DFT results

We ran DFT (PBEsol) on GdMnRuSi2 (I-4m2) (on the lattice of GdMnRuGe2) and found that its density of states within about 0.2 eV of the Fermi level is 0.369 states/eV per atom, its spin polarisation near the Fermi level is -24.95 % and its largest spin moment on one atom is 6.824 μB.
When Sr2AuAsO6 (C2/m) (+0.75% biaxial strain in the (010) plane) is calculated with r2SCAN meta-GGA (remark: doubtful), the hole mass (harmonic mean over directions) is 3.043 m_e.
We ran DFT (PBEsol) on KUF6 (R-3) and found that its formation energy is -3.37 eV per atom. In the lab, KUF6 (C2/m) shows a formation enthalpy of -2715 kJ/mol, or -3.517 eV/atom (298.15 K, solution calorimetry).
We ran MACE-MPA-0 (machine-learned potential) on VAu2 (Cmcm) (+2.4% biaxial strain in the (010) plane) (remark: doubtful) and found that its energy relative to the unstrained cell is 15.48 meV/atom and its mean in-plane stress, positive in tension is 5.835 GPa.
When Fe3Cu5 (P2/m) is calculated with HSE06 hybrid DFT (remark: doubtful: it includes the strain energy of another functional's geometry), the formation energy is 0.28 eV per atom.
We ran DFT (PBEsol) on Ag3AsSe3 (R3c) and found that its electron effective mass is 0.38 electron masses.
When WCoNi2Si5 (Imm2) is calculated with PET-OMat-S (machine-learned potential) (remark: without LO-TO splitting), the highest zone-center phonon is 377 cm⁻¹.
When Sn2Ge5Te7 (R-3m) (+1% uniaxial strain along [0001]) is calculated with PET-OMAD-S (machine-learned potential), the volume is 27.1 Å³ per atom.
When Mg4Mo3WN8 (Imm2) (-3% biaxial strain in the (001) plane, other dimensions held) is calculated with mBJ, the calculated band gap is 0.90 eV.
When CaHfPb2O6 (P4mm) (on the lattice of BaHfPb2O6) is calculated with mBJ, the calculated band gap is 1.90 eV.
When C6H5FN2 (P-1) is calculated with r²SCAN+D4, the calculated band gap is 3.81 eV.
When ZrTa6C7 (C2/m) (+1% biaxial strain in the (001) plane) is calculated with PET-MAD-S 1.6 (machine-learned potential), the volume is 11.5 Å³ per atom.